First-principles data

[MACE-MPA-0 (machine-learned potential)] IrRuSe4 in #14: arithmetic mean of the Voigt and Reuss shear moduli = 102.0 GPa, Hill Young's modulus EH = 254.7 GPa, maximum zone-centre phonon frequency ω_max of the modelled cell = 253.9 cm^-1, mixing enthalpy with respect to Pa-3 RuSe2 and Pa-3 IrSe2 = -24.30 meV per atom, νH = 0.248, longitudinal wave velocity of the polycrystalline aggregate = 5.751 km s⁻¹
[DFT (PBE)] Mg2AsI in #160, neutral magnesium vacancy (4-fold site), 28-atom host supercell (remark: doubtful: the moment doesn't fit the electron count, so bands are partly filled on this k-mesh): total spin magnetic moment of the cell = 0.999 Bohr magnetons, max. atomic spin moment ms = 0.366 Bohr magnetons
[DFT (PBE)] ordered Hf0.5Ti0.5C (11-20) surface in #166, 4.8-Å-thick slab: density of electronic states g(E) within roughly 0.2 eV on either side of the Fermi level = 0.483 states/eV per atom
[PET-OMat-S (machine-learned potential)] Co2PtNiSi4 in Pm: arithmetic mean of the Voigt and Reuss shear moduli = 78.37 GPa, Hill Young's modulus EH = 205.3 GPa, νH = 0.310
[r2SCAN meta-GGA] KBiPb in #74: calculated density = 7.014 g cm⁻³, mean nearest-neighbour (NN) spacing = 3.503 Å, a = 6.515 Å, b lattice parameter = 6.891 Å, c lattice constant = 9.602 Å, average distance between Bi and its 6 nearest neighbours = 3.398 Å
[mBJ] otavite (CdCO3): CBM effective mass = 0.66 m_e
[AM05] LiIn3 in #221, zinc at the indium position, substitution level 1/24 (remark: doubtful): density of electronic states g(E) within roughly 0.4 eV on either side of the Fermi level = 0.342 states/eV per atom
[HSE06@PBE] M'-YTaO4 in P2/c, neutral O vacancy (4-fold site), 24-atom cell: calculated max. energy gap near EF = 3.117 eV, calculated ε(lowest unoccupied) − ε(highest occupied) = 2.133 eV [experiment: YTaO4 (P2/c): optical gap 5.1 eV (at an unstated temperature, from absorption and luminescence, on a powder)]